Computed values

compound	symmetry	system	theory	remark	result	expt.
fcc titanium	-	(111) facet, 4.7 Å film	DFT (PBE)	-	density of states within about 0.2 eV of the Fermi energy 2.107 states/eV per atom	-
vacancy-ordered double perovskite rubidium hexachlorostannate	-	(111) facet, 5.8 Å film	PBE0@PBE	-	calculated direct gap E_g,dir 5.063 eV	bulk Rb2SnCl6 (Fm-3m): optical gap = 4.42 eV (powder, diffuse reflectance)
Cd3Zn2S5	Cm, No. 8	(010) facet, 8.1 Å film	DFT (PBEsol)	doubtful: it includes the strain energy of another functional's geometry	surface formation energy 0.5 J m⁻²	-
15R-zinc sulfide	R3m, No. 160	-	DFT-LDA	doubtful: it includes the strain energy of another functional's geometry	ΔH_f -0.9 eV atom⁻¹	ZnS (zinc blende, F-43m): formation enthalpy = -49.2 kcal/mol (298 K)
PdAu	R-3m, No. 166	(11-20) facet, 5.7 Å film	DFT (PBE)	-	electron work function 5.1 eV	-
CoNiSi2	Pmn21	(010) surface, 10.3 Å film	DFT (r2SCAN)	-	electron work function 5.0 eV	-
Pb5S3SeTe	R3m	(11-20) surface, 6.4 Å film	DFT (PBEsol)	-	calculated direct gap E_g,dir 0.709 eV	-
CdGeI4	Pm, No. 6	-	r2SCAN+rVV10	-	conduction-band effective mass 0.65 mₑ	-
Ga3Ge2	R-3m, No. 166	(10-11) facet, 5.3 Å film	DFT (r2SCAN)	-	electron work function 4.1 eV	-
LaMnSi2	Cmcm, No. 63	neutral silicon vacancy defect (VSi) (3-fold site), 32-atom cell	LAK	-	density of states within about 0.4 eV of the Fermi energy 0.529 states/eV per atom; spin polarisation near the Fermi level -9.86 %; net spin magnetization integrated over the cell 24.99 Bohr magnetons; highest spin moment of any atom 3.281 Bohr magnetons	-
NiAs-type vanadium phosphide	-	(10-10) facet, 5.4 Å film	DFT (PBE)	-	surface formation energy 1.6 J m⁻²	-
TiW3Al2C2	P3m1, No. 156	vanadium atom occupying a tungsten lattice site (site 2 of 3), 1 in 12	DFT (PBEsol)	-	energy of substitution -1.3 eV	-